DFT results

HSE06@PBE predicts that beta-SnF2 has a calculated bandgap energy of 4.1 eV.
Experiment gives YB4 (P4/mbm) a band gap of 0 eV (tetragonal, a metal, no gap). r2SCAN predicts that YB4 (P4/mbm, tetragonal) has a calculated bandgap energy of 0.0 eV.
PBEsol predicts that MoW3Se4Te4 (Pm, monoclinic) has a calculated bandgap energy of 0.7 eV.
In experiments on Si0.5Ge0.5 (alloy, amorphous), the optical gap is 1.43 eV (film, hydrogenated a-Si,Ge:H, about 50 at.% Ge, magnetron sputtered, Tauc plot). RPBE predicts that wurtzite SiGe (11-20) (film thickness: 7.8 Å, termination: H) has a calculated bandgap energy of 1.8 eV.
In experiments on FeSe2 (Pnnm), the band gap is 0.9 eV. rSCAN gives marcasite-type FeSe2 (Pnnm, orthorhombic) a calculated bandgap energy of 0.7 eV.
PBE gives SnGeO4 (010) (P21/c, monoclinic) (4.7 Å slab) a calculated bandgap energy of 2.0 eV.
HSE06@PBE gives the (11-20) surface of GaAlN2 (P3m1) (4.7 Å film) a calculated bandgap energy of 2.8 eV.
Experimentally, BN (P-6m2) has an optical gap of 5.83 eV (film, 1 layer, UV-vis absorption). GLLB-SC predicts that a sheet of BN (P-6m2) (3 layers) has a calculated bandgap energy of 7.4 eV.